Calculated properties

According to mBJ, Li₂MoO₄ (lithium molybdate) (Fd3̄m) has a calculated lowest direct band-gap energy E_dir of 4.834 eV.
According to r2SCAN, SrHOBr (P6₃mc) has a calculated lowest direct band-gap energy E_dir of 5.114 eV.
According to GAM, CuCd2AlTe4 (I-42m) has a calculated lowest direct band-gap energy E_dir of 0.665 eV.
According to vdW-DF-cx, C₃Te₈ (P1̄) (under 1 GPa) has a calculated lowest direct band-gap energy E_dir of 0.421 eV.
According to PBE0, RbPbBi (P6₃mc) (ε_biax = +3% in the (112̄0) plane) has a calculated lowest direct band-gap energy E_dir of 1.079 eV.
According to HSE06, Ba₂SnTe₃ (C2/c) (ε_biax = -1.5% in the (001) plane) has a calculated lowest direct band-gap energy E_dir of 2.276 eV, a strain energy of 2.999 meV per atom and a half-trace of the in-plane stress tensor (compression negative) of -0.931 GPa.
According to LDA (VWN), LaYScAlO₆ (R3) (ε_biax = +1.6% in the (0001) plane) has a calculated lowest direct band-gap energy E_dir of 4.137 eV.
According to rSCAN, SrPbHgO₂Cl₂ (Cm) has a calculated lowest direct band-gap energy E_dir of 3.310 eV.
At the HSE06 level, Mg₃Hg₄Se₂Te₅ (R3m) (+1.6% axial strain in the [0001] direction) shows a calculated lowest direct band-gap energy E_dir of 0.520 eV, a strain energy of 1.407 meV per atom and a longitudinal stress in uniaxial tension (+) or compression (−) of 0.880 GPa.
According to DD-PBE0, C₉H₇N₃ (P1̄) has a calculated lowest direct band-gap energy E_dir of 4.101 eV.
According to B1WC, Bi₂Sb₂STe₅ (P2/m) (ε_biax = +1% in the (001) plane) has a calculated lowest direct band-gap energy E_dir of 0.557 eV.
At the PBEsol0 level, Zn3Al2Se6 (R3) shows a calculated lowest direct band-gap energy E_dir of 3.357 eV.
At the DSH level, C₁₄H₈ClNO₂ (P2₁2₁2₁) (under 3 GPa) shows a calculated lowest direct band-gap energy E_dir of 3.603 eV.
At the HSE06 level, InGaP₂ (P3m1) (ε_biax = +3% in the (0001) plane) shows a calculated lowest direct band-gap energy E_dir of 0.978 eV and a hole eff. mass (directional harmonic avg.) of 0.249 mₑ. Experiment gives unstrained InGaP2 (alloy, F-43m) a band gap of 1.9 eV (295 K).
According to SCAN0, Ag₂SnS₂Te (Cmc2₁) has a calculated lowest direct band-gap energy E_dir of 1.998 eV.
According to mBEEF, Zn2TiO4 (P4322) (+1.5% biaxial strain in the (001) plane) has a calculated lowest direct band-gap energy E_dir of 3.046 eV. Experiment gives unstrained Zn2TiO4 (cubic inverse spinel, Fd-3m) an optical gap of 3.56 eV (direct Tauc plot, phase assigned within multiphase powder, diffuse reflectance Tauc plot).